{"compound": "BaIrRh2In4", "space_group": "R-3m", "system": "+3% biaxial strain in the (11-20) plane", "method": "r2SCAN meta-GGA", "mean atomic volume [Å³/atom]": 23.6}
{"compound": "Au₃Ag₄ intermetallic", "space_group": "Immm, orthorhombic", "method": "EAM (force field)", "mean atomic volume [Å³/atom]": 16.8}
{"compound": "CFN", "space_group": "Imm2, orthorhombic", "method": "rVV10", "remark": "doubtful: two programs disagree under rVV10", "mean atomic volume [Å³/atom]": 15.8}
{"compound": "W₂MoCo₃ intermetallic", "space_group": "Pmm2, orthorhombic", "system": "biaxially strained by +1.2% in the (010) plane", "method": "HISS", "mean atomic volume [Å³/atom]": 12.8}
{"compound": "PbSi₄C₃Ge₂", "space_group": "Imm2, orthorhombic", "method": "GFN1-xTB (tight binding)", "mean atomic volume [Å³/atom]": 17.0}
{"compound": "MgYAu₂ intermetallic", "space_group": "Amm2, orthorhombic", "method": "PET-OMAD-S (machine-learned potential)", "mean atomic volume [Å³/atom]": 21.1}
{"compound": "CaMg3Ge8O20", "space_group": "Pm", "method": "r2SCAN meta-GGA", "mean atomic volume [Å³/atom]": 10.3}
{"compound": "monoclinic SrAl₂O₄", "system": "biaxially strained by -1.5% in the (100) plane", "method": "MACE-MPA-0+D3(BJ) (machine-learned potential)", "mean atomic volume [Å³/atom]": 13.6, "measured": "unstrained SrAl2O4 (P21): volume = 13.71 Å³/atom (diffraction)"}
{"compound": "cubic perovskite LaCuO₃", "method": "r2SCAN meta-GGA", "mean atomic volume [Å³/atom]": 11.3, "measured": "LaCuO3 (P4/mmm): volume = 11.59 Å³/atom (diffraction)"}
{"compound": "VCo₃ intermetallic", "space_group": "P6₃/mmc, hexagonal", "system": "biaxially strained by -3% in the (0001) plane", "method": "DFT (PBEsol)", "mean atomic volume [Å³/atom]": 9.9, "measured": "unstrained VCo3 (P6/mmm): volume = 11.21 Å³/atom (diffraction)"}
{"compound": "thallium vanadium nitride (TlVN₂)", "space_group": "Fd3̄m, cubic", "method": "r2SCAN meta-GGA", "mean atomic volume [Å³/atom]": 17.4}
{"compound": "Al2SbBi", "space_group": "P-4m2", "method": "PET-OMAD-S (machine-learned potential)", "mean atomic volume [Å³/atom]": 30.5}
{"compound": "Sn3Ge", "space_group": "I-42d", "method": "AM05", "mean atomic volume [Å³/atom]": 25.3}
{"compound": "InB₅P₃As₃", "space_group": "Cm, monoclinic", "method": "BEEF-vdW", "mean atomic volume [Å³/atom]": 14.9}
{"compound": "silver indium fluoride (Ag₂InF₅)", "space_group": "Cmcm, orthorhombic", "system": "biaxially strained by -1% in the (010) plane", "method": "DFT (PBEsol)", "mean atomic volume [Å³/atom]": 16.9}
{"compound": "strontium magnesium indium germanide (SrMg₂InGe)", "space_group": "I4mm, tetragonal", "system": "at 4.5 GPa", "method": "DFT (PBEsol)", "mean atomic volume [Å³/atom]": 23.0}